Calculated properties

According to MACE-MPA-0 (machine-learned potential), tetragonal V$_8$Al [I4/mmm, tetragonal] has a volume of 14 Å³ per atom.
At the DFT (PBEsol) level, a Vac$_{Cr}$[0] center in tetragonal ZrCr$_2$Al$_4$ [I4/mmm, tetragonal] (28 atoms per supercell) (remark: doubtful: the cells may differ in a second way, such as a distortion that only some of them made, so their differences needn't come from the stated change) shows a density of states N(E) averaged over approximately E$_F$ ± 0.4 eV of 0.706 states/eV per atom.
According to vdW-DF-C09, a Mg$_{K}$ center in tetragonal KNbO$_3$ (substitution level 1/6) has a calculated widest gap in the density of states around E$_F$ of 1.873 eV and a calculated E$_{LUMO}$ − E$_{HOMO}$ of 0.000 eV.
At the DFT (PBEsol) level, a (0001) film of MoRu$_2$ (~13 Å thick, outermost Ru replaced by Co) shows a total magnetic moment per atom of 0.3 Bohr magnetons per atom.
According to r2SCAN meta-GGA, In substituting for W in WAl5 [P6322] (1 in 8) has a density of states N(E) averaged over approximately E$_F$ ± 0.4 eV of 0.271 states/eV per atom.
At the r2SCAN+SOC level, the (100) orthorhombic HgZn$_2$S$_2$Te surface [Imm2, orthorhombic] (8.0 Å thick film) (remark: doubtful: it includes the strain energy of another functional's geometry) shows a specific surface energy of 0.3 J m⁻².
At the r2SCAN meta-GGA level, the (110) tetragonal BaCuBi surface [I4$_1$md, tetragonal] (6.6 Å thick film) shows a conduction band minimum below the vacuum level of 2.8 eV.
At the r2SCAN meta-GGA level, the (110) tetragonal TiNb surface [I4/mmm, tetragonal] (8.2 Å thick film) shows a density of states N(E) averaged over approximately E$_F$ ± 0.2 eV of 1.302 states/eV per atom.
According to DFT (PBEsol), Pb substituting for In (next to 4 In and 2 Se) in In2Se [C2/m] (1 in 16) has a density of states N(E) averaged over approximately E$_F$ ± 0.4 eV of 0.244 states/eV per atom.
According to rev-vdW-DF2, a sheet of trigonal SnBr$_2$ [P$\bar{3}$m1, trigonal] (4-layer) has an ionisation energy of 6.5 eV.
At the optB86b-vdW level, a sheet of trigonal MgI$_2$ [P3m1, trigonal] (2-layer) shows a harmonic average of the effective mass of holes over crystal directions of 0.679 m_e.
At the r2SCAN+rVV10 level, Cu substituting for Pt (4-fold site) in Y2Pt3ZnGa4 [C222] (1 in 9) shows a density of states N(E) averaged over approximately E$_F$ ± 0.4 eV of 0.467 states/eV per atom.
According to HSEsol, V substituting for Ti (site 2 of 2) in AgCrTiS4 [P2] (1 in 4) has a calculated widest gap in the density of states around E$_F$ of 0.684 eV, a calculated E$_{LUMO}$ − E$_{HOMO}$ of 0.684 eV, a total spin moment m$_s$ of the cell of 13 μB and a maximum local spin moment of 2.897 μB.
At the r2SCAN+D3(BJ) level, the (010) orthorhombic IrAsTe surface [Pca2$_1$, orthorhombic] (12.3 Å thick film) shows a specific surface energy of 1.2 J m⁻².
According to r2SCAN meta-GGA, the (110) surface of Hf2MnRh [P4/mmm] (6.7 Å film) has a density of states N(E) averaged over approximately E$_F$ ± 0.2 eV of 0.807 states/eV per atom, a spin polarization P close to the Fermi level of -39.66 % and a maximum local spin moment of 3.312 μB.
At the r2SCAN meta-GGA level, the (110) surface of Tl2RuCl2Br4 [C2/m] (22.6 Å film) shows a maximum local spin moment of 1.417 μB.
At the DFT (PBEsol) level, orthorhombic K<sub>2</sub>RbCl<sub>3</sub> [Immm, no. 71] shows a K$_0$ of 18 GPa.
At the DFT (PBEsol) level, a Rh$_{Co}$ center in orthorhombic CuCoGaO$_4$ [Imma, orthorhombic] (substitution level 1/4) (remark: not the ground state) shows an energy of substitution of 2.0 eV.
According to r2SCAN+D3(BJ), In5SbTe9 [P31m] has a density of states N(E) averaged over approximately E$_F$ ± 0.4 eV of 0.224 states/eV per atom.
According to r2SCAN meta-GGA, a Ti$_{V}$ center in cubic V$_4$AlSe$_8$ [F$\bar{4}$3m, cubic] (substitution level 1/8) has a unit-cell edge length a of 10.29 Å and a mean dopant–neighbour distance over the 9 closest atoms of 2.795 Å.
At the HSE06 hybrid DFT level, the (010) monoclinic La$_3$Pt$_2$Ge$_4$ surface [C2/m, monoclinic] (4.3 Å thick film) shows a density of states N(E) averaged over approximately E$_F$ ± 0.2 eV of 0.556 states/eV per atom.
At the HSE06 hybrid DFT level, a Vac$_{Cu}$[0] center in cubic LiCu$_3$TiTe$_4$ [P$\bar{4}$3m, cubic] (36 atoms per supercell) shows a calculated widest gap in the density of states around E$_F$ of 1.677 eV and a calculated E$_{LUMO}$ − E$_{HOMO}$ of 0.000 eV. In the lab, undoped LiCu3TiTe4 (P-43m) shows a band gap of 1.34 eV (powder, diffuse reflectance).
According to SCAN, cubic Ta$_4$Ni$_3$PtSi$_4$ [P$\bar{4}$3m, cubic] (remark: doubtful: it includes the strain energy of another functional's geometry) has an enthalpy of formation of -0.4 eV/atom.
According to r2SCAN meta-GGA, the (010) orthorhombic NaO surface [Immm, orthorhombic] (12.1 Å thick film) has a calculated E$_g$ (direct) of 1.904 eV.
At the r2SCAN meta-GGA level, the (100) tetragonal Ti$_2$Co$_2$Cu surface [P4/mbm, tetragonal] (10.0 Å thick film) shows a nearest-neighbor distance averaged over all atoms of 2.429 Å, a geometric slab thickness excluding atomic radii of 8.665 Å and a shortest interatomic distance d$_{min}$ of 2.331 Å.
According to r2SCAN meta-GGA, a S$_{i}$[0] center in orthorhombic Cd$_2$Zn$_3$S$_3$Se$_2$ [Imm2, orthorhombic] (30-site supercell, all Δμ = 0 relative to the elemental phases) has a defect formation enthalpy ΔH$_f$ of 1.5 eV.
According to DFT (PBEsol), triclinic Al<sub>2</sub>GaInB<sub>2</sub>P<sub>6</sub> [P1, no. 1] has a K$_0$ of 98 GPa.
According to DFT (PBEsol), tetragonal Nb$_3$Ru [P4/mmm, tetragonal] has a density of states N(E) averaged over approximately E$_F$ ± 0.4 eV of 0.622 states/eV per atom.
At the DFT-LDA level, Ag substituting for Zn in ZnInPS [R3m] (1 in 7) (remark: doubtful: it includes the strain energy of another functional's geometry) shows an energy of substitution of 1.5 eV.
According to WC, rocksalt YSe [Fm$\bar{3}$m, cubic] has a volume of 23 Å³ per atom. In the lab, it shows a volume of 23.76 Å³/atom (diffraction).
At the HSE06 hybrid DFT level, a P$_{Ga}$[0] center (site 4 of 4) in rhombohedral InGa$_4$P$_4$As [R3m, rhombohedral] (30-site supercell, all Δμ = 0 relative to the elemental phases) shows a defect formation enthalpy ΔH$_f$ of 3.2 eV.
According to r2SCAN+D3(BJ)-ATM, the (10$\bar{1}$0) hexagonal SrPdIn surface [P$\bar{6}$2m, hexagonal] (13.0 Å thick film) has a work function of 2.6 eV.